Simulation summary

According to hybrid DFT (HSE06), Mg2GeO4 [Imma] has an E_f of -2.38 eV atom⁻¹.

According to DFT (r2SCAN), tetragonal SrPdSi₃ [P4/nmm, no. 129] has a net magnetic moment μ of 0.00 μB/atom.

In the lab, KSnAs (P63mc) shows an optical gap of 0.65 eV (from a Tauc plot for an indirect gap, at an unstated temperature, by diffuse reflectance). According to GW (G0W0@r2SCAN), hexagonal KSnAs [P6₃mc, no. 186] (start: r²SCAN) has a computed energy band gap of 1.15 eV.

According to r2SCAN+rVV10, PbO [P21/c] has a net magnetic moment μ of 0.00 μB/atom.

At the r2SCAN+rVV10 level, tetragonal CaZnIn₂ [I4/mcm, no. 140] shows a net magnetic moment μ of 0.00 μB/atom.

At the DFT (PBEsol) level, Mg2Ir3Ge [P63/mmc] shows an E_f of -0.35 eV atom⁻¹.

According to DFT (PBEsol), tetragonal RaBaN₂H₂ [P4mm, no. 99] has an E_f of -0.61 eV atom⁻¹.

According to DFT (r2SCAN), orthorhombic KNaTeO₄ [Pmc2₁, no. 26] has a mean atomic volume of 14.7 Å³/atom.

At the r2SCAN+rVV10 level, orthorhombic AgF₃ [P2₁2₁2₁, no. 19] shows a net magnetic moment μ of 0.00 μB/atom.

According to hybrid DFT (HSE06), cubic Ra₂MgCl₆ [Fm-3m, no. 225] has a mean atomic volume of 26.8 Å³/atom.

At the LDA against the same structure level, B2 NiGa (compare: structure) shows a relative energy ΔE_LDA with respect to the trial's reported lower-energy structure of 22 meV per atom.

According to hybrid DFT (HSE06), double perovskite Sr₂MgUO₆ has a computed energy band gap of 4.04 eV.

In experiments on AgI (P63mc), the formation enthalpy is -61.8 kJ/mol (iodargyrite, 298 K). At the DFT (r2SCAN) level, beta-AgI [P63mc] shows an E_f of -0.31 eV atom⁻¹.

According to DFT (PBE), tetragonal K₂HgSiS₄ [I-4, no. 82] has a density ρ of 3.30 g cm⁻³, an energy relative to competing phases of 30 meV per atom and a cohesive energy of the solid of 3.20 eV atom⁻¹.

According to optB86b-vdW, orthorhombic Ti₃N₃IF₂ [Pmmm, no. 47] has a net magnetic moment μ of 0.00 μB/atom.

According to PBEsol, harmonic, PoTe [Fm-3m] has a lowest Γ-point optical phonon frequency (PBEsol, negative if imaginary) of 130 cm-1, a GGA-PBEsol frequency of the top Gamma-point phonon excluding the LO shift of 130 cm-1, a PBEsol frequency of the softest cell-doubling mode (negative values denote imaginary modes) of 38 cm-1, a PBEsol frequency of the most unstable phonon mode (negative, or 0 if no mode is unstable) of 0 cm-1, a PBEsol highest phonon frequency ω_max of 130 cm-1 and a mean vibrational frequency calculated with the PBEsol functional of 69 cm-1.